{"compound": "BeGaPSe", "space_group": "Pmn21", "method": "HSE06 hybrid DFT", "computed bandgap energy [eV]": 2.32}
{"compound": "Ba3Pb2B3O9Br", "space_group": "C2221, #20", "method": "HSE06 hybrid DFT", "computed minimum direct band gap [eV]": 4.24}
{"compound": "SnAs2O7", "space_group": "P212121, #19", "method": "r2SCAN meta-GGA", "E_f [eV atom⁻¹]": -1.38}
{"compound": "Ga2Ir5Ti", "space_group": "I4/mmm, #139", "method": "r2SCAN meta-GGA", "mass density [g/cm^3]": 16.93, "cohesive energy of the solid [eV atom⁻¹]": 6.33, "total density of states (TDOS) at EF [per eV per atom]": 0.292}
{"compound": "Ag3O", "space_group": "P-31m, #162", "method": "r2SCAN meta-GGA", "cell volume per atom [Å^3/atom]": 15.2, "measured": "volume 15.16 Å³/atom (diffraction)"}
{"compound": "TaNb2Bi", "space_group": "P4/nmm", "method": "r2SCAN+rVV10", "B0 [GPa]": 81}
{"compound": "La3Ge2Si", "space_group": "Cmcm, #63", "method": "r2SCAN meta-GGA", "remark": "the magnetic order is undecided", "total magnetic moment per atom [μ_B/atom]": 0.04}
{"compound": "ordered Ga0.5Al1.5O3", "space_group": "Pna21, #33", "method": "HSE06 hybrid DFT", "computed bandgap energy [eV]": 5.93, "measured": "Ga0.5Al1.5O3 (alloy, R-3c): band gap 7.88 eV (film, XPS energy-loss onset)"}